formula & symmetry & method & remark & elastic constant C33 [GPa] & elastic constant C44 [GPa] & elastic constant C66 [GPa] & expt. \\
\hline
BeTe & F-43m & BLYP & - & 91.0 & 47.1 & 47.1 & - \\
L12 ScAl3 & Pm-3m & vdW-DF2 & - & 164 & 58.5 & 58.5 & - \\
Ca2MgSi2O7 & P-421m & BEEF-vdW & - & 146 & 20.7 & 60.7 & C33 151 GPa (295 K, piezoelectric resonance), C44 30 GPa (295 K, piezoelectric resonance), C66 54 GPa (295 K, piezoelectric resonance) \\
MnO$_3$Si clinopyroxene & - & PBE+D3 & D3 may have made this false & 233 & 52.5 & 39.8 & - \\
IrAs3 & Im-3 & DFT-PBE & - & 252 & 80.0 & 80.0 & - \\
CdP$_2$Si chalcopyrite & - & r2SCAN+D3 & - & 112 & 58.3 & 54.8 & - \\
α-CaF$_2$ & - & DFT-r2SCAN & - & 172 & 35.4 & 35.4 & C44 33.8 GPa (298 K, ultrasonic pulse superposition), C66 33.8 GPa (fluorite, single crystal) \\
benitoite (BaO$_9$Si$_3$Ti) & - & AM05 & - & 211 & 55.9 & 59.2 & - \\
B$_6$Gd & Pm-3m & BLYP & - & 440 & 54.5 & 54.5 & C44 42 GPa (single crystal, 200 K, ultrasonic) \\
CoS2 & Pa-3 & BEEF-vdW & - & 181 & 68.5 & 68.5 & - \\
rock-salt BrK & - & vdW-DF2 & - & 39.5 & 5.1 & 5.1 & C44 5.1 GPa (rock-salt, single crystal, 293 K) \\
OZn & - & rev-vdW-DF2 & - & 210 & 36.0 & 39.5 & C33 210.9 GPa (zincite, single crystal, 298 K), C44 42.5 GPa (hexagonal (6mm), single crystal), C66 44 GPa (hexagonal, single crystal) \\